DFT results

Task: estimate the r²SCAN+rVV10 result for orthorhombic PbO (biaxial ε∥ = +0.5%, (100) plane).
Answer: volume 19.4 Å³ per atom
As measured, unstrained PbO (Pbcm) has a volume of 19.08 Å³/atom (diffraction).

Q: What does HISS give for SrCu4P2 (R-3m)?
A: The volume is 15.9 Å³ per atom.

Task: estimate the EAM (force field) result for TiW (No. 25).
Answer: volume 17.4 Å³ per atom

Q: What does hybrid DFT (HSE06) give for ZnAgCu (No. 107)?
A: The volume is 14.6 Å³ per atom.

Task: estimate the DFT (r2SCAN) result for HgSiSe (No. 31).
Answer: volume 25.4 Å³ per atom

Task: estimate the DFT (PBEsol) result for La2ScRhZn2 (No. 139).
Answer: volume 21.8 Å³ per atom

Task: estimate the DFT (r2SCAN) result for Ba4N2HI (No. 166).
Answer: volume 27.9 Å³ per atom

Q: What does DFT (PBEsol) give for MgZnSeS (No. 1) (biaxial ε∥ = -2.4%, (001) plane)?
A: The volume is 21.4 Å³ per atom.

Task: estimate the TM result for Sr2Ir (No. 225).
Answer: volume 31.0 Å³ per atom

Task: estimate the DFT (r2SCAN) result for InGaAl4N3P3 (No. 8).
Answer: volume 15.8 Å³ per atom

Q: What does DFT (PBEsol) give for Si3Ge4 (R-3m)?
A: The volume is 21.5 Å³ per atom.

Q: What does DFT (r2SCAN) give for LaLu3Se4F4 (Imm2)?
A: The volume is 22.1 Å³ per atom.

Task: estimate the optB88-vdW result for rock-salt NbC (Fm-3m) (+0.75% uniaxial strain along [111]).
Answer: volume 11.5 Å³ per atom
As measured, unstrained NbC (Fm-3m) has a volume of 11.16 Å³/atom (diffraction).

Q: What does DFT (r2SCAN) give for Nb4InZnC2 (No. 187)?
A: The volume is 15.2 Å³ per atom.

Q: What does hybrid DFT (HSE06) give for SrZn3O4 (No. 221)?
A: The volume is 11.9 Å³ per atom.

Q: What does DFT (r2SCAN) give for BaSr2Bi2 (No. 164) (remark: doubtful: two programs disagree under PBEsol)?
A: The volume is 44.8 Å³ per atom.

Q: What does vdW-DF-cx give for BaMgAsBr (No. 129)?
A: The volume is 28.5 Å³ per atom.

Task: estimate the WC result for RbSnP (No. 160).
Answer: volume 31.0 Å³ per atom

Task: estimate the DFT (PBEsol) result for Ag4H3F (No. 139).
Answer: volume 11.6 Å³ per atom

Q: What does BEEF-vdW give for ZrMoZn6 (P4/mmm)?
A: The volume is 16.2 Å³ per atom.

Q: What does DFT (r2SCAN) give for GaAl3N2P2 (No. 6) (ε_[001] = +1.5%, uniaxial)?
A: The volume is 15.0 Å³ per atom.

Task: estimate the SevenNet-l3i5 (machine-learned potential) result for CsK2Na2H5 (C2/m).
Answer: volume 22.5 Å³ per atom

Task: estimate the DFT (r2SCAN) result for NaLa2TaS3O3 (Pc).
Answer: volume 19.6 Å³ per atom

Q: What does SevenNet-0+D3(BJ) (machine-learned potential) give for Ag2SnBr6 (No. 148) (at 4 GPa)?
A: The volume is 24.8 Å³ per atom.

Task: estimate the DFT (PBEsol) result for VPt (No. 123) (biaxial ε∥ = +4.5%, (100) plane).
Answer: volume 14.8 Å³ per atom
Experiment gives unstrained VPt (P4/mmm) a volume of 14.08 Å³/atom (diffraction).

Q: What does hybrid DFT (HSE06) give for InGa2BSb4 (No. 6) (biaxial ε∥ = +1%, (001) plane)?
A: The volume is 27.8 Å³ per atom.

Task: estimate the DFT (PBEsol) result for LiSn2I5 (No. 5) (ε_[100] = +1%, uniaxial).
Answer: volume 38.1 Å³ per atom

Task: estimate the PET-OMat-S (machine-learned potential) result for BaCa2SeO6 (No. 148).
Answer: volume 14.8 Å³ per atom

Q: What does r²SCAN+SOC give for NbV2Si6 (No. 21)?
A: The volume is 13.2 Å³ per atom.

Task: estimate the DFT (LDA) result for BaAuSn2Ge (I4mm).
Answer: volume 25.3 Å³ per atom

Q: What does r²SCAN-L give for Ni3Si (Pm-3m) (+1% uniaxial strain along [110])?
A: The volume is 10.6 Å³ per atom.

Task: estimate the DFT (r2SCAN) result for Co2SnPb3 (No. 42).
Answer: volume 20.0 Å³ per atom